Calculated properties

Q: What does PET-MAD-S 1.6 (machine-learned potential) give for Ca₅Ag [C2/m]?
A: The shear modulus (Hill average) is 13.11 GPa, the Young's modulus (Hill average) is 33.11 GPa, the Poisson's ratio (Hill average) is 0.263, the longitudinal speed of sound in a polycrystal is 4.198 km/s, the transverse speed of sound in a polycrystal is 2.382 km/s and the elastic Debye temperature is 236.8 K.

Q: What does TASK give for the (100) face of Al₃B₂As₅ [I-4m2] (film thickness 7.4 Å)?
A: The ionization energy is 5.0 eV.

In the lab, ZrTe (P-6m2) shows a volume of 23.68 Å³/atom (diffraction).
Q: What does vdW-DF3-opt2 give for ZrTe [P4/nmm]?
A: The volume is 25 Å³/atom.

Task: estimate the r2SCAN meta-GGA result for a Pb atom occupying an Al lattice site (PbAl) in NiCuZnAl [P4mm] (site fraction 1/8).
Answer: density of states within about 0.4 eV of the Fermi level 0.339 states/eV per atom

Q: What does v2-sregTM give for a P atom occupying a S lattice site (PS) (site 2 of 3) in La₃AgSnS₇ [P6₃] (site fraction 1/14)?
A: The net spin moment of the cell is 1.006 μB and the largest spin moment on one atom is 0.287 μB.

Q: What does DFT (PBEsol) give for a neutral Pt vacancy defect (VPt) (next to 3 Al, 5 Cu and 3 Pt) in Pt₄Cu₃Al₃ [P1] (30-atom host supercell, chemical potentials taken from the elemental phases) (remark: doubtful: a reported test of magnetic order or of stability may not show what is said of it)?
A: The defect formation energy is 1.9 eV.

Q: What does r2SCAN meta-GGA give for a neutral Zn-on-Sn antisite in BaSrZn2Sn2 [P-3m1] (24-atom cell, from the pure elements)?
A: The defect formation energy is 1.5 eV.

Task: estimate the DFT (PBEsol) result for Hf3VFe8 [R3m] (remark: doubtful).
Answer: density of states within about 0.4 eV of the Fermi level 1.094 states/eV per atom, spin polarisation near the Fermi level -16.32 % and largest spin moment on one atom 1.730 μB

Task: estimate the TASK result for the (110) face of NaTaN₂ [I-42d] (film thickness 15.0 Å).
Answer: electron affinity 1.1 eV

Task: estimate the DFT (PBEsol) result for the (110) face of SrAg₂Al₂ [P4/nmm] (film thickness 6.6 Å) (remark: doubtful).
Answer: density of states within about 0.2 eV of the Fermi level 0.570 states/eV per atom

Task: estimate the r2SCAN meta-GGA result for a W atom occupying a Zr lattice site (WZr) (site 1 of 2) in ordered Hf₀.₂Zr₀.₈C [C2/m] (site fraction 1/12).
Answer: density of states within about 0.4 eV of the Fermi level 0.178 states/eV per atom

Task: estimate the r2SCAN meta-GGA result for a neutral H interstitial in Ca6ZrSe8 [Fm-3m] (30-atom cell).
Answer: largest shift of a host atom 0.455 Å

Task: estimate the rMS-RPBEl result for Ta₉AsTe₁₇ [Cm].
Answer: density of states within about 0.4 eV of the Fermi level 0.388 states/eV per atom

Task: estimate the HSE12s result for the (10-10) face of Y₃NiAl₃Ge₂ [P-62m] (film thickness 6.0 Å).
Answer: work function 3.4 eV

Q: What does TM give for MnFe₄Ge₃ [Im-3m] (remark: doubtful: it includes the strain energy of another functional's geometry)?
A: The energy of mixing from Mn5Ge3 and Fe5Ge3 in the Im-3m structure is -46.05 meV/atom.

Task: estimate the PET-OMat-S (machine-learned potential) result for ordered Cu₂CoSi₀.₅Ge₀.₅O₅ [Cm].
Answer: transverse speed of sound in a polycrystal 2.734 km/s and elastic Debye temperature 399.2 K

Q: What does HSE06 hybrid DFT give for Ni₂Pt₂TiSi₃ [P2]?
A: The density of states within about 0.4 eV of the Fermi level is 0.329 states/eV per atom.

Q: What does HSE06 hybrid DFT give for the (010) face of Ti₃Ru [Immm] (film thickness 4.4 Å)?
A: The calculated band gap is 0.0 eV.

Q: What does DFT (PBEsol) give for O substituting for C (site 3 of 3) in Ti3V3C5N [P4/mmm] (1 in 20)?
A: The substitution energy is -3.8 eV.

Q: What does DFT (PBEsol) give for the (110) face of Sb₂OS₂ [Cmc2₁] (film thickness 14.8 Å)?
A: The electron affinity is 4.1 eV.

Q: What does HSE06 hybrid DFT give for the (11-20) face of MoCrC [P3m1] (film thickness 5.9 Å)?
A: The calculated band gap is 0.0 eV.

Q: What does r2SCAN meta-GGA give for a neutral Hf vacancy defect (VHf) in YHfGe [P4/nmm] (24-site supercell)?
A: The density of states within about 0.4 eV of the Fermi level is 0.790 states/eV per atom.

Task: estimate the DFT (PBEsol) result for Y2PdAg [P4/mmm].
Answer: density of states within about 0.4 eV of the Fermi level 0.731 states/eV per atom

Q: What does HSE06 hybrid DFT give for a neutral Sn vacancy defect (VSn) in Y₅Ga₂Sn [Fmmm] (32-atom host supercell, chemical potentials taken from the elemental phases) (remark: doubtful: it includes the strain energy of another functional's geometry)?
A: The defect formation energy is 4.0 eV.

Q: What does HSE06 hybrid DFT give for a neutral C vacancy defect (VC) (next to 6 Hf) in Hf₃Zr₂C₄N [R-3m] (30-site supercell)?
A: The density of states within about 0.4 eV of the Fermi level is 0.172 states/eV per atom.

Q: What does SevenNet-l3i5 (machine-learned potential) give for a Ga atom occupying an Al lattice site (GaAl) (next to 3 Al, 3 Co, 3 Cu and 2 Ir) in IrCo₂Cu₂Al₅ [C2/m] (site fraction 1/15)?
A: The substitution energy is 0.4 eV.

Task: estimate the PBEsol0 result for ordered AlAs₀.₈P₀.₂ [I-4].
Answer: calculated band gap 2.8 eV

Q: What does MS-B86bl give for an Au atom occupying a Mg lattice site (AuMg) in BaMgF₄ [Cmcm] (site fraction 1/4)?
A: The calculated gap between filled and empty levels is 1.129 eV.

Task: estimate the r2SCAN meta-GGA result for a neutral Zn vacancy defect (VZn) (site 4 of 4) in Cd₃Zn₄S₇ [Cm] (28-atom host supercell, chemical potentials taken from the elemental phases).
Answer: defect formation energy 4.7 eV

Task: estimate the DFT (PBEsol) result for the (001) face of BiGaO₃ [P2₁/c] (film thickness 11.3 Å).
Answer: surface energy 0.5 J/m2

Task: estimate the DFT (PBEsol) result for the (100) surface of Pb3SnSe4 [I4/mmm] (6.1 Å film).
Answer: ionization energy 4.3 eV

Q: What does PBEsol+U give for Fe substituting for Si in akimotoite (MgSiO3) [R-3] (25% Fe)?
A: The net spin moment of the cell is 4 μB and the largest spin moment on one atom is 3.573 μB.